According to r2SCAN-L, W3Cr5 (P4/mmm) has a volume of 13.2 Å³ per atom.

According to r2SCAN+D3(BJ)+SOC, AuInSn (P4_2/mmc) has a volume of 23.8 Å³ per atom.

According to rVV10, FeOsC8O8 (C2/m) has a volume of 14.9 Å³ per atom.

According to PET-OMAD-S (machine-learned potential), BeO2 (Pa-3) (ε_biax = -1% in the (001) plane) has a volume of 6.4 Å³ per atom.

At the GGA-PBEsol level, Ga2S3 (R-3c) shows a volume of 18.0 Å³ per atom. Experiment gives Ga2S3 (Cc) a volume of 21.34 Å³/atom (294 K, diffraction).

According to DFT-LDA, CaCu4As2 (R-3m) has a volume of 15.1 Å³ per atom.

At the optPBE-vdW level, SiCl3 (R-3) shows a volume of 29.4 Å³ per atom.

According to vdW-DF, zircon-type LuPO4 has a volume of 12.1 Å³ per atom. In experiments on it, the volume is 11.40 Å³/atom (diffraction).